First-principles data

Formula  Space group  System  Method  Result  lab value
YNbO4  P2/c  -  DFT (r2SCAN)  rigidity modulus 69.9 GPa; Young's modulus of elasticity 183 GPa  -
Sc4Pt3Si2  P-62m  -  DFT (r2SCAN)  formation energy -1.13 eV per atom  -
GdMn4Al8  I4/mmm  -  DFT (r2SCAN)  formation energy -0.36 eV per atom  -
Hf2MnFe  P4/mmm  -  r2SCAN with spin-orbit coupling in second variation  orbital magnetic moment of the most magnetic atom (r2SCAN) -0.030 μB  -
Heusler Fe2VSi  -  spin polarization neglected  DFT (r2SCAN)  crystallographic density D_x 7.35 g/cm3; cohesive energy (E_coh) 4.93 eV per atom; density of states at the Fermi level 1.83 per eV per atom  -
MnOs(CN)2  R-3m  -  DFT (r2SCAN)  max. atomic moment 3.83 μB; magnetization 0.00 T; absolute value of the spin polarization at E_F 0.0 %; ferromagnetic stabilization energy relative to the lowest competing magnetic order -79 meV per magnetic atom  -
UW2B6  R-3m  -  PET-OMat, quasi-harmonic to first order, on a structure that the potential relaxed and DFT didn't  direction-averaged linear CTE at 300 K (MLIP) 4.2 10⁻⁶/K; MLIP-predicted mean CLTE, 300 K to 1000 K 5.6 10⁻⁶/K; average Grüneisen parameter at 300 K from a machine-learning potential 1.35; α_V K_T (300 K, ML potential) 3.67 MPa/K; α_a(300 K) from a machine-learned interatomic potential 3.6 10⁻⁶/K; linear thermal expansion coefficient along the b axis at 300 K from a machine-learned potential 3.6 10⁻⁶/K  -
CsCuCl3  Pbcn  -  DFT (r2SCAN)  mean atomic volume 28.0 Å^3/atom  CsCuCl3 (P6122): volume = 26.94 Å³/atom (diffraction)